compound	space group	case	functional	remark	result	experimental value
YNbO4	P21	neutral Nb vacancy, 24-atom cell, from the pure elements	r²SCAN	-	formation enthalpy 15.05 eV	-
W2MoN3	No. 187	neutral V_Mo defect, 24 atoms per supercell, pure elements as reference	GGA-PBE	doubtful: it includes the strain energy of another functional's geometry	formation enthalpy -1.44 eV	-
Cs2AgBiCl6 double perovskite	Fm-3m	Si substituting for Bi, 1 in 4	GGA-PBE	doubtful	cell spin magnetic moment 0.225 μ_B; max. atomic spin moment ms 0.024 μ_B	-
wakefieldite (yttrium vanadate)	-	-	GGA-PBEsol	-	E_f -3.13 eV/atom	-
InGaS2	No. 160	two-dimensional (2D) nanosheet, 1 monolayer	HSE06@PBE	-	calculated bandgap energy 2.75 eV	-
SrPbTi2O6	No. 25	neutral O_i defect, periodic cell with 40 atoms	GGA-PBEsol	-	greatest distance moved by any host atom 0.767 Å	-
SiGe(11-20) surface	No. 164	H-terminated 11.9 Å slab	GGA-PBE	-	electron affinity 3.52 eV	-
TaNbC2(11-20) surface	No. 166	7.8 Å thick film	DFT-LDA	-	density of states within about 0.2 eV of the Fermi energy 0.497 states/eV per atom	-
B3AlP4	No. 115	-	PW91	-	calculated width of the largest electronic gap close to EF 0.552 eV; calculated HOMO-LUMO energy gap ΔEHL 0.552 eV	-
GaAl2N3	No. 186	neutral V_Al defect (site 2 of 2), periodic cell with 48 atoms	revTPSS	-	cell spin magnetic moment 3 μ_B; max. atomic spin moment ms 0.468 μ_B	-
CaHfO2F2	R3m	-	DFT-LDA	-	electron band mass 3.74 m0	-
spinel indium zinc sulfide	-	-	GGA-PBE	-	average volume per atom 22.0 Å3/atom	volume = 21.21 Å³/atom (diffraction)